K6SbBi (P-6m2, hexagonal)
functional: PET-MAD-S 1.6 (machine-learned potential)
bulk modulus: 12 GPa

hcp Ag, initially HCP
functional: LDA
bulk modulus: 134 GPa
measured: Ag (fcc, Fm-3m): bulk modulus = 100 GPa (commercial purity)

CsKMgSe2 (P-4m2, tetragonal)
functional: PBEsol
bulk modulus: 25 GPa

Ca3GeS (Pnma, orthorhombic)
functional: PBEsol
bulk modulus: 44 GPa

SnHgSeTe (Pm, monoclinic)
functional: LDA
bulk modulus: 47 GPa

Cd3ZnSe4 (Pc, monoclinic)
functional: Stillinger-Weber (force field)
bulk modulus: 57 GPa

Ga5Al5C6N2 (P3m1)
functional: PET-OMat-S (machine-learned potential)
bulk modulus: 145 GPa

simple cubic As
functional: PBEsol
bulk modulus: 88 GPa
measured: As (R-3m): bulk modulus = 41.2 GPa (single crystal, single-crystal X-ray diffraction in helium at room temperature)

Ru2Pt2GeSi3 (Pm, monoclinic)
functional: PET-OMat-S (machine-learned potential)
bulk modulus: 188 GPa

Al6P5As (C222, orthorhombic)
functional: GFN1-xTB (tight binding)
bulk modulus: 69 GPa

Si2Bi2O (I4/mmm, tetragonal)
functional: PBE
bulk modulus: 38 GPa

LiLaGeP2 (Pmmm)
functional: PET-OMat-S (machine-learned potential)
bulk modulus: 62 GPa

TiCuAl2 (R3m, rhombohedral)
functional: EAM (force field)
bulk modulus: 83 GPa

beta-Sc
functional: AM05
bulk modulus: 58 GPa
measured: Sc (P63/mmc): bulk modulus = 56.7 GPa (298 K)

Mg2Pb (Fm-3m, cubic)
functional: PBEsol
bulk modulus: 39 GPa
measured: bulk modulus = 38.6 GPa

TlAlSb2 (P-4m2, tetragonal)
functional: PET-OMAD-S (machine-learned potential)
bulk modulus: 44 GPa